Al$_3$Sn (Pm-3n, cubic), lattice fixed to that of Zr$_3$Sn; MACE-MPA-0 (machine-learned potential) (remark: without LO-TO splitting); maximum zone-center phonon frequency (no LO-TO splitting): 252 cm⁻¹
ordered Mg$_{0.25}$Cd$_{0.75}$SnO$_2$ (P3m1, trigonal); CHGNet 0.3.0 (machine-learned potential) (remark: without LO-TO splitting); maximum zone-center phonon frequency (no LO-TO splitting): 445 cm⁻¹
TiSiO$_4$ (Cmmm, orthorhombic); MACE-MPA-0+D3(BJ) (machine-learned potential) (remark: without LO-TO splitting); maximum zone-center phonon frequency (no LO-TO splitting): 853 cm⁻¹
ordered Hf$_{0.75}$Zr$_{0.25}$O$_2$ (P-42m, tetragonal), -3% strain applied along the [001] axis; r2SCAN (remark: without LO-TO splitting); maximum zone-center phonon frequency (no LO-TO splitting): 726 cm⁻¹
CrMoO$_6$ (P4mm, tetragonal); PBEsol (remark: without LO-TO splitting); maximum zone-center phonon frequency (no LO-TO splitting): 1048 cm⁻¹
BTaC$_2$ (R3m, rhombohedral); MACE-MPA-0 (machine-learned potential) (remark: doubtful: it relaxed to a cell whose proportions differ from the given one's by over 8%; without LO-TO splitting); maximum zone-center phonon frequency (no LO-TO splitting): 702 cm⁻¹
PbGeSi$_6$ (P3m1, trigonal); GFN1-xTB (tight binding) (remark: without LO-TO splitting); maximum zone-center phonon frequency (no LO-TO splitting): 446 cm⁻¹
Cu2ZnHfO4 (P-3m1); MACE-MPA-0 (machine-learned potential) (remark: without LO-TO splitting); maximum zone-center phonon frequency (no LO-TO splitting): 689 cm⁻¹
ZrSe$_2$ (P-3m1, trigonal), +1% strain applied along the [1-100] axis; GFN1-xTB (tight binding) (remark: doubtful: it relaxed to a cell whose proportions differ from the given one's by over 8%; without LO-TO splitting); maximum zone-center phonon frequency (no LO-TO splitting): 185 cm⁻¹
SrCN$_2$ (R-3m, rhombohedral), lattice fixed to that of CaCN$_2$; r2SCAN (remark: without LO-TO splitting); maximum zone-center phonon frequency (no LO-TO splitting): 2196 cm⁻¹
PtIn$_2$ (Fm-3m, cubic), (001) plane strained biaxially by +2%, remaining dimensions unchanged; r2SCAN (remark: without LO-TO splitting); maximum zone-center phonon frequency (no LO-TO splitting): 131 cm⁻¹
SnCdS$_2$ (P4/mmm, tetragonal); PBEsol (remark: without LO-TO splitting); maximum zone-center phonon frequency (no LO-TO splitting): 200 cm⁻¹
rock-salt HfN (Fm-3m, cubic); MACE-MPA-0 (machine-learned potential) (remark: without LO-TO splitting); maximum zone-center phonon frequency (no LO-TO splitting): 397 cm⁻¹
Y$_4$PN$_3$ (Pm-3m, cubic); SevenNet-l3i5 (machine-learned potential) (remark: without LO-TO splitting); maximum zone-center phonon frequency (no LO-TO splitting): 407 cm⁻¹
InGaAlP3 (P3m1); RPBE (remark: without LO-TO splitting); maximum zone-center phonon frequency (no LO-TO splitting): 422 cm⁻¹
rutile SnO2 (P42/mnm); PET-MAD-S 1.6+D3(BJ) (machine-learned potential) (remark: without LO-TO splitting); maximum zone-center phonon frequency (no LO-TO splitting): 767 cm⁻¹; vs lab value: highest zone-centre phonon = 776 cm⁻¹ (rutile, B2g Raman)
ordered Cd$_{0.5}$Zn$_{0.5}$S$_{0.75}$Se$_{0.25}$ (P3m1, trigonal), (0001) biaxial strain, ε = +0.5%; PBEsol (remark: without LO-TO splitting); maximum zone-center phonon frequency (no LO-TO splitting): 331 cm⁻¹
WS$_2$ (P6$_3$/mmc, hexagonal), +3% strain applied along the [1-100] axis; PET-OMat-S+D3(BJ) (machine-learned potential) (remark: without LO-TO splitting); maximum zone-center phonon frequency (no LO-TO splitting): 432 cm⁻¹; vs lab value: unstrained WS2 (P63/mmc): highest zone-centre phonon = 438.3 cm⁻¹ (powder, 300 K, infrared reflectance)
SnPbO$_2$ (P4mm, tetragonal), (001) plane strained biaxially by -4.5%, remaining dimensions unchanged; r2SCAN+rVV10 (remark: without LO-TO splitting); maximum zone-center phonon frequency (no LO-TO splitting): 546 cm⁻¹
ordered Ge$_{0.25}$Si$_{0.75}$ (P3m1, trigonal); PET-OMAD-S (machine-learned potential) (remark: without LO-TO splitting); maximum zone-center phonon frequency (no LO-TO splitting): 484 cm⁻¹; vs lab value: Ge0.25Si0.75 (diamond-type random alloy, Fd-3m): highest zone-centre phonon = 502 cm⁻¹ (film, 300 K, Raman scattering)
zinc-blende AlAs (F-43m); PBE (remark: without LO-TO splitting); maximum zone-center phonon frequency (no LO-TO splitting): 346 cm⁻¹; vs lab value: highest zone-centre phonon = 363 cm⁻¹ (zinc blende, Raman)
hcp Li (P63/mmc); RPBE (remark: without LO-TO splitting); maximum zone-center phonon frequency (no LO-TO splitting): 315 cm⁻¹
ordered Sn$_{0.5}$Ge$_{0.5}$ (C2/m, monoclinic), (010) biaxial strain, ε = +4.5%; LDA (remark: without LO-TO splitting); maximum zone-center phonon frequency (no LO-TO splitting): 168 cm⁻¹
beta-GaAlO3 (C2/m), +3.6% biaxial strain in the (010) plane, other dimensions held; PBE (remark: without LO-TO splitting); maximum zone-center phonon frequency (no LO-TO splitting): 718 cm⁻¹